GGA-PBEsol run on SrPtO3 (space group Imma), -2% biaxial strain in the (100) plane (remark: without LO-TO splitting) finished: highest phonon wavenumber at q = 0 (without LO–TO splitting) = 676 cm-1
SOGGA run on cubic Al3BN4 (space group P-43m) finished: atomic volume = 9.2 Å^3/atom
r²SCAN run on rhombohedral CaSrNBr (space group R-3m) (remark: doubtful) finished: hole effective mass (harmonic mean over directions) = 3.765 m_0
r²SCAN run on C15 Pt2Na (space group Fd-3m) finished: resistivity ρ at 300 K = 11.4 uOhm cm
GGA-PBEsol run on ZnSiAs2 (space group R3m), at 3 GPa finished: lowest optical phonon frequency at Γ (imaginary shown as negative) = 57.29 cm-1
SOGGA11 run on hexagonal InZnMo4C2 (space group P-6m2) finished: atomic volume = 14.3 Å^3/atom
GGA-PBEsol run on Al2GeTe (space group I-42d), +2.25% shear strain between [100] and [001] finished: lowest optical phonon frequency at Γ (imaginary shown as negative) = 65.79 cm-1
PET-OMat-S (machine-learned potential) run on trigonal ZnCdMg2O4 (space group P3m1) (remark: without LO-TO splitting) finished: highest phonon wavenumber at q = 0 (without LO–TO splitting) = 604 cm-1
r²SCAN run on BeZn2STe2 (space group Imm2) finished: static dielectric constant = 10.7
r2SCAN+D3(BJ) run on tetragonal Zr3Mg (space group I4/mmm), ε_biax = -0.75% in the (001) plane finished: mean Fermi velocity ⟨vF⟩ = 2.591 10⁵ m/s, strain energy = 1.275 meV per atom, ⟨σ∥⟩ (tension positive) = -1.176 GPa
r²SCAN run on cubic AgSr4 (space group Pm-3m) finished: lowest optical phonon frequency at Γ (imaginary shown as negative) = 42.21 cm-1, electron-phonon coupling strength λ = 0.169, electron mean free path at 300 K = 15.34 nm
HSE run on RbAuF6 (space group R-3m), on the lattice of CsAuF6 finished: theoretical min. direct gap = 4.731 eV
DD-PBE0 run on Rb2MoOBr5 (space group I4mm), on the lattice of Cs2MoOBr5 finished: theoretical band gap Eg = 3.98 eV
r2SCAN-L run on Hf3C2N (space group I4/mmm) finished: ΔEf = -1.43 eV atom⁻¹
r²SCAN run on Cd3ZnO4 (space group Pm) finished: theoretical band gap Eg = 0.27 eV; vs expt.: Cd3ZnO4 (alloy, Fm-3m): optical gap 2.8 eV
MS1 run on tetragonal NbTiN2 (space group I41/amd) finished: N(E) within ~0.2 eV of EF = 0.437 states/eV per atom
GGA-PBEsol run on In4PAs3 (space group P-4m2) finished: ΔEf = -0.19 eV atom⁻¹
GW (G0W0@r2SCAN) run on rhombohedral IrCsS2 (space group R3m) finished: theoretical min. direct gap = 2.278 eV
GGA-PBEsol run on NaYRuH6 (space group F-43m) (remark: without LO-TO splitting) finished: highest phonon wavenumber at q = 0 (without LO–TO splitting) = 1850 cm-1
r²SCAN run on orthorhombic NbAlO4 (space group Pnc2), +0.8% uniaxial strain parallel to [100] finished: atomic volume = 10.1 Å^3/atom
GGA-PBEsol run on orthorhombic ordered In0.8Al0.2N (space group Imm2), +1.2% uniaxial strain parallel to [010] finished: strain energy = 1.088 meV per atom, axial stress under uniaxial loading (tensile positive) = 2.014 GPa
DFT-LDA run on cubic CuCo2Nb (space group Fm-3m), ε_biax = -0.75% in the (001) plane finished: N(E) within ~0.2 eV of EF = 0.357 states/eV per atom, mean Fermi velocity ⟨vF⟩ = 3.670 10⁵ m/s, strain energy = 0.162 meV per atom, ⟨σ∥⟩ (tension positive) = -0.186 GPa
r²SCAN run on hexagonal BaGeSi (space group P-6m2) (remark: doubtful) finished: mean Fermi velocity ⟨vF⟩ = 5.033 10⁵ m/s
HSEsol run on orthorhombic Al2Ru (space group Fddd) finished: theoretical band gap Eg = 0.59 eV; vs expt.: band gap 0.3 eV (polycrystal, 95% dense, Arrhenius fit of resistivity above 500 K)